crystal  symmetry  method  remark  result  experimental value
CrAsS3  P-1  r2SCAN+rVV10  the magnetic order is undecided  largest site-resolved magnetic moment 2.70 μ_B; saturation magnetic polarisation Js 0.35 T; energy of the lowest non-ferromagnetic order relative to the ferromagnetic state 0.0 meV per magnetic atom  -
monoclinic Y2O3  C2/m  r2SCAN  -  volume 13.8 Å³ per atom  Y2O3 (Ia-3): volume = 14.90 Å³/atom (295 K, diffraction)
Cu2LaSb2  P4/nmm, #129  r2SCAN  -  volume 21.9 Å³ per atom  -
CaCu2O3  Pmmn  r2SCAN+U  -  mass density 4.93 g/cm³; E_compound − E_competing phases 30 meV atom⁻¹  -